With PBE+D3(BJ), we obtain for monoclinic indium monotelluride (space group C2/m) a theoretical density of 6.656 g/cm3, an avg. NN distance r_NN of 2.869 angstrom, an a-axis lattice constant of 12.33 angstrom, a b of 4.440 angstrom, a cell parameter along the c axis of 4.705 angstrom and an angle β between the conventional lattice vectors a and c of 110.1 deg. Measurements on InTe (tetragonal, I4/mcm) find a density of 6.29 g/cm³.
With GGA-PBEsol, we obtain for VWN2 (space group Pmm2) (at 10 GPa) a maximum distance from W to its first-shell neighbors of 2.125 angstrom and a volume change of -2.489 %.
Calculations on rhombohedral Bi3 In1 S3 Se3 (space group R3m) (+2% (001) biaxial strain) with PBE+D3(BJ) yield an electron band mass of 0.20 mₑ.
With r²SCAN, we obtain for D03 Fe3Ga (with the lattice vectors of Fe3Si) (remark: without LO-TO splitting) a highest-frequency Γ mode without LO–TO splitting of 329 cm⁻¹.
With HSE03, we obtain for rhombohedral Bi3 Sb1 Se3 Te3 (space group R3m) a calculated band gap of 0.39 eV.
Calculations on rock-salt YSb (space group Fm-3m) (at 1.5 GPa) with GGA-PBE yield a volume per atom of 29.1 Å3/atom. Experimentally, YSb (Fm-3m) at ambient pressure has a volume of 29.28 Å³/atom (diffraction).
With PET-OMat-S (machine-learned potential), we obtain for LiGaO2 (space group Pna21) (-0.5% biaxial strain in the (010) plane) an E_strained − E_unstrained of 0.277 meV/atom and an average in-plane stress (σ_xx + σ_yy)/2 (tensile > 0) of -0.794 GPa.
Calculations on tetragonal Cd1 Mg2 O4 Zn1 (space group P-4m2) (uniaxially strained by +1% along [110]) with GGA-PBEsol yield a calculated band gap of 1.30 eV.
Calculations on triclinic Ca5 Fe2 O14 V3 (space group P1) with PBE+U yield a net spin moment of 0.04 μB/atom.
Calculations on PrAu2Cd (space group Fm-3m) (+0.75% biaxial strain in the (001) plane) with GGA-PBEsol (remark: not the ground state) yield a volume per atom of 21.4 Å3/atom.
With vdW-DF2, we obtain for Ag2NiGeO4 (space group Pmm2) (-2% biaxial strain in the (001) plane) a net spin moment of 0.12 μB/atom.
With r²SCAN, we obtain for a sheet of Hf2S2SeTe a calculated min. direct gap of 0.418 eV.
Calculations on TiSn3S4Te4 (space group R3m) with GGA-PBEsol yield a heat of formation of -0.42 eV/atom.
Calculations on RuPtPd4Si6 (space group I-42m) with PET-OMat-S (machine-learned potential) yield a volume per atom of 16.1 Å3/atom.
Calculations on hexagonal Ge1 Ru1 Sc1 (space group P-62m) with GGA-PBEsol yield a DOS within ~0.2 eV of E_F of 0.313 states/eV per atom.
With GGA-PBE, we obtain for rhombohedral C6 La1 Ni12 (space group R-3m) a volume per atom of 10.0 Å3/atom.
With GGA-PBEsol, we obtain for rhombohedral Al1 Cd1 In1 O4 (space group R3m) (+1.5% biaxial strain in (0001), no Poisson relaxation) an E_strained − E_unstrained of 5.108 meV/atom and an average in-plane stress (σ_xx + σ_yy)/2 (tensile > 0) of 4.667 GPa.
Calculations on orthorhombic O4 Ti1 V1 (space group Pmn21) (+1.5% (001) biaxial strain) with GGA-PBEsol yield a DOS within ~0.4 eV of E_F of 0.361 states/eV per atom, a degree of spin polarisation around E_F of 90.08 %, a largest local spin magnetic moment μ_spin of 0.772 μB, an E_strained − E_unstrained of 4.382 meV/atom and an average in-plane stress (σ_xx + σ_yy)/2 (tensile > 0) of 4.777 GPa.
With GGA-PBEsol, we obtain for monoclinic O6 Si2 Sn1 (space group C2) (+0.75% (001) biaxial strain) an a-axis lattice constant of 9.251 angstrom, a b of 4.902 angstrom, a cell parameter along the c axis of 5.666 angstrom, a theoretical density of 3.502 g/cm3, an avg. NN distance r_NN of 1.669 angstrom and a shortest O–neighbor distance in the first coordination shell of 1.631 angstrom.
With EAM (force field), we obtain for L11 NiCu (space group R-3m) a volume per atom of 11.3 Å3/atom.
With vdW-DF2, we obtain for orthorhombic Si4 Ti1 Zr1 (space group F222) (pressurized to 2.5 GPa) a volume per atom of 16.3 Å3/atom.
Calculations on RuPdIrSi6 (space group P3m1) with DFT-LDA yield a DOS within ~0.2 eV of E_F of 0.354 states/eV per atom.
Calculations on monoclinic Mo4 S5 Se3 (space group Cm) with vdW-DF2 yield an electron band mass of 0.84 mₑ.
Calculations on orthorhombic Cl2 Cs1 K1 (space group Cmcm) (with the lattice vectors of CsAgCl2) with GGA-PBEsol (remark: without LO-TO splitting) yield a highest-frequency Γ mode without LO–TO splitting of 308 cm⁻¹.
With LAK, we obtain for orthorhombic H1 I1 Li2 O1 (space group Pnma) an electron band mass of 0.41 mₑ.
With rev-vdW-DF2, we obtain for TaSbCl (space group P3m1) a volume per atom of 22.5 Å3/atom.
Calculations on TiNiIn (space group Amm2) with SCAN yield a DOS within ~0.4 eV of E_F of 0.720 states/eV per atom, a degree of spin polarisation around E_F of 13.90 % and a largest local spin magnetic moment μ_spin of 1.010 μB.
Calculations on ZnSnO3 (space group C2/m) (at 1.5 GPa) with rigid-ion Morse (force field) yield a volume per atom of 12.0 Å3/atom.
Calculations on cubic Sn3 Sr1 Te4 (space group Pm-3m) with GGA-PBE yield a bulk modulus of 38 GPa.
With r²SCAN, we obtain for rhombohedral As6 Ga7 P1 (space group R3) a volume per atom of 22.4 Å3/atom.
With GGA-PBEsol, we obtain for monoclinic Hf1 N4 Nb2 Ti1 (space group P2/m) (uniaxially strained by +2% along [010]) a DOS within ~0.2 eV of E_F of 0.399 states/eV per atom, an E_strained − E_unstrained of 4.616 meV/atom and a uniaxial stress (+ tensile, − compressive) of 7.392 GPa.
Calculations on GeSi3 (space group P-4m2) with GFN1-xTB (tight binding) yield a lowest ω_opt(Γ) (< 0 if imaginary) of 100.4 cm⁻¹.